Computed values

Calculations on Ti3Fe6InGa2 (Immm) with r²SCAN (remark: doubtful) yield a cell volume per atom of 14 A^3/atom. With HSE12, we obtain for Hf2Ru (P-3m1) a cell volume per atom of 18 A^3/atom. Calculations on K (Im-3m) with AM05 yield a cell volume per atom of 74 A^3/atom. Experimentally, it has a volume of 71.77 Å³/atom (66 K, diffraction). With GGA-PBEsol, we obtain for TaNb2Cu6In3 (Cmmm) a cell volume per atom of 15 A^3/atom. With r2SCAN+rVV10, we obtain for GeS (P3m1) a cell volume per atom of 24 A^3/atom. In experiments on GeS (Pnma), the volume is 20.48 Å³/atom (diffraction). With SCAN+rVV10, we obtain for Y6AlGaSe4 (C2/m) a cell volume per atom of 25 A^3/atom. Calculations on ordered GaAs0.4Sb0.6 (Imm2) with r²SCAN yield a cell volume per atom of 26 A^3/atom. With HSE, we obtain for Ag3AuCu2Sn2 (Amm2) a cell volume per atom of 18 A^3/atom. With r2SCAN+SOC, we obtain for ZrMo5Ge2 (P-4m2) a cell volume per atom of 16 A^3/atom. Calculations on InAl2As3 (Imm2) (pressure: 4 GPa) with r²SCAN yield a cell volume per atom of 23 A^3/atom. Calculations on InGaZnO4 (R3m) with vdW-DF-C09 yield a cell volume per atom of 12 A^3/atom. With HSEsol, we obtain for Ta2Fe3Mn (R-3m) a cell volume per atom of 14 A^3/atom.